{"compound": "monoclinic TaNi2Mo8", "space_group": "C2/m, no. 12", "method": "EAM (force field)", "remark": "without LO-TO splitting", "highest phonon wavenumber at q = 0 (without LO–TO splitting) [cm-1]": 258}
{"compound": "NiAl3", "space_group": "Pmmm", "system": "-0.8% biaxial strain in the (001) plane", "method": "r2SCAN meta-GGA", "remark": "without LO-TO splitting", "highest phonon wavenumber at q = 0 (without LO–TO splitting) [cm-1]": 389}
{"compound": "H5PCl2", "space_group": "Imm2", "method": "vdW-DF2", "remark": "without LO-TO splitting", "highest phonon wavenumber at q = 0 (without LO–TO splitting) [cm-1]": 2368}
{"compound": "Co4ZnGa3", "space_group": "P4/mmm", "method": "DFT (PBEsol)", "remark": "without LO-TO splitting", "highest phonon wavenumber at q = 0 (without LO–TO splitting) [cm-1]": 276}
{"compound": "rhombohedral Hg2Zn3S2Te3", "space_group": "R3m, no. 160", "method": "DFT (PBEsol)", "remark": "without LO-TO splitting", "highest phonon wavenumber at q = 0 (without LO–TO splitting) [cm-1]": 308}
{"compound": "orthorhombic MnFe6Ni", "space_group": "Pmm2, no. 25", "method": "MEAM (force field)", "remark": "without LO-TO splitting", "highest phonon wavenumber at q = 0 (without LO–TO splitting) [cm-1]": 288}
{"compound": "α-Li3N", "system": "+1% biaxial strain in the (0001) plane", "method": "AM05", "remark": "without LO-TO splitting", "highest phonon wavenumber at q = 0 (without LO–TO splitting) [cm-1]": 676}
{"compound": "orthorhombic V4Pd", "space_group": "Fmmm, no. 69", "method": "HSE06 hybrid DFT", "remark": "without LO-TO splitting", "highest phonon wavenumber at q = 0 (without LO–TO splitting) [cm-1]": 294}
{"compound": "orthorhombic In3NbO7", "space_group": "C222_1, no. 20", "method": "MACE-MPA-0 (machine-learned potential)", "remark": "without LO-TO splitting", "highest phonon wavenumber at q = 0 (without LO–TO splitting) [cm-1]": 907}
{"compound": "AlGeS3", "space_group": "P-31m", "method": "PET-OMAD-S+D3(BJ) (machine-learned potential)", "remark": "without LO-TO splitting", "highest phonon wavenumber at q = 0 (without LO–TO splitting) [cm-1]": 413}
{"compound": "orthorhombic Cu2HgSnS2Te2", "space_group": "Fmm2, no. 42", "method": "MACE-MPA-0 (machine-learned potential)", "remark": "without LO-TO splitting", "highest phonon wavenumber at q = 0 (without LO–TO splitting) [cm-1]": 258}
{"compound": "tetragonal Nb3RuMo4", "space_group": "P4/mmm, no. 123", "method": "DFT (PBEsol)", "remark": "without LO-TO splitting", "highest phonon wavenumber at q = 0 (without LO–TO splitting) [cm-1]": 254}
{"compound": "orthorhombic Ce2O2Cl5", "space_group": "Cmmm, no. 65", "method": "r2SCAN meta-GGA", "remark": "without LO-TO splitting", "highest phonon wavenumber at q = 0 (without LO–TO splitting) [cm-1]": 337}
{"compound": "triclinic C4H12F4O2Se2Sn2", "space_group": "P-1, no. 2", "system": "at 2 GPa", "method": "r2SCAN+D3(BJ)", "remark": "without LO-TO splitting", "highest phonon wavenumber at q = 0 (without LO–TO splitting) [cm-1]": 3204}
{"compound": "monoclinic Ba2Zn2In", "space_group": "C2/c, no. 15", "method": "PET-OMAD-S (machine-learned potential)", "remark": "without LO-TO splitting", "highest phonon wavenumber at q = 0 (without LO–TO splitting) [cm-1]": 137}
{"compound": "rhombohedral PdNi2Si4", "space_group": "R-3m, no. 166", "method": "MACE-MPA-0 (machine-learned potential)", "remark": "without LO-TO splitting", "highest phonon wavenumber at q = 0 (without LO–TO splitting) [cm-1]": 354}
{"compound": "tetragonal Li4UO5", "space_group": "I4/m, no. 87", "system": "+2.25% biaxial strain in the (001) plane", "method": "N12", "remark": "without LO-TO splitting", "highest phonon wavenumber at q = 0 (without LO–TO splitting) [cm-1]": 704}
{"compound": "monoclinic Sc4SnSbTe2", "space_group": "P2/m, no. 10", "method": "MACE-MPA-0 (machine-learned potential)", "remark": "without LO-TO splitting", "highest phonon wavenumber at q = 0 (without LO–TO splitting) [cm-1]": 202}
{"compound": "TaRuFeIn", "space_group": "F-43m", "method": "HISS", "remark": "without LO-TO splitting", "highest phonon wavenumber at q = 0 (without LO–TO splitting) [cm-1]": 271}
{"compound": "rhombohedral Ni3AgCu2In2", "space_group": "R3m, no. 160", "method": "MACE-MPA-0 (machine-learned potential)", "remark": "without LO-TO splitting", "highest phonon wavenumber at q = 0 (without LO–TO splitting) [cm-1]": 199}
{"compound": "Co6GaAl5", "space_group": "Cmmm", "method": "SevenNet-0 (machine-learned potential)", "remark": "without LO-TO splitting", "highest phonon wavenumber at q = 0 (without LO–TO splitting) [cm-1]": 348}
{"compound": "hexagonal PdS", "space_group": "P6_3/mmc, no. 194", "system": "+2% biaxial strain in the (0001) plane", "method": "r2SCAN meta-GGA", "remark": "without LO-TO splitting", "highest phonon wavenumber at q = 0 (without LO–TO splitting) [cm-1]": 209, "experimental value": "unstrained PdS (tetragonal PdS, P42/m): highest zone-centre phonon 400.1 cm⁻¹ (ceramic, 10 K, Raman scattering)"}
{"compound": "Mn5Fe2Pt3", "space_group": "P4/mmm", "method": "PET-OMat-S (machine-learned potential)", "remark": "doubtful: it relaxed to a cell whose proportions differ from the given one's by over 8%; without LO-TO splitting", "highest phonon wavenumber at q = 0 (without LO–TO splitting) [cm-1]": 267}
{"compound": "Li4CoN2", "space_group": "Immm", "method": "PET-OMat-S (machine-learned potential)", "remark": "without LO-TO splitting", "highest phonon wavenumber at q = 0 (without LO–TO splitting) [cm-1]": 791}
{"compound": "Si3As4", "space_group": "P-43m", "method": "PET-MAD-S 1.6 (machine-learned potential)", "remark": "without LO-TO splitting", "highest phonon wavenumber at q = 0 (without LO–TO splitting) [cm-1]": 434}
{"compound": "Ni2CuSn", "space_group": "F-43m", "method": "PET-OMat-S (machine-learned potential)", "remark": "without LO-TO splitting", "highest phonon wavenumber at q = 0 (without LO–TO splitting) [cm-1]": 218}
{"compound": "rhombohedral Sn2Ge3", "space_group": "R3m, no. 160", "method": "PET-OMat-S (machine-learned potential)", "remark": "without LO-TO splitting", "highest phonon wavenumber at q = 0 (without LO–TO splitting) [cm-1]": 252}
{"compound": "orthorhombic Zn2OS", "space_group": "Pmmn, no. 59", "method": "CHGNet 0.3.0 (machine-learned potential)", "remark": "without LO-TO splitting", "highest phonon wavenumber at q = 0 (without LO–TO splitting) [cm-1]": 484}
{"compound": "ZnPb3Se2Te2", "space_group": "Cmmm", "method": "MACE-MPA-0 (machine-learned potential)", "remark": "without LO-TO splitting", "highest phonon wavenumber at q = 0 (without LO–TO splitting) [cm-1]": 138}
{"compound": "rhombohedral Zr4C2NO", "space_group": "R-3m, no. 166", "method": "SevenNet-l3i5 (machine-learned potential)", "remark": "without LO-TO splitting", "highest phonon wavenumber at q = 0 (without LO–TO splitting) [cm-1]": 534}
{"compound": "Na2Ba2UO2S4", "space_group": "P-1", "method": "DFT (PBEsol)", "remark": "without LO-TO splitting", "highest phonon wavenumber at q = 0 (without LO–TO splitting) [cm-1]": 673}
{"compound": "rhombohedral Bi2S2Se", "space_group": "R-3m, no. 166", "method": "PET-OMAD-S+D3(BJ) (machine-learned potential)", "remark": "without LO-TO splitting", "highest phonon wavenumber at q = 0 (without LO–TO splitting) [cm-1]": 261}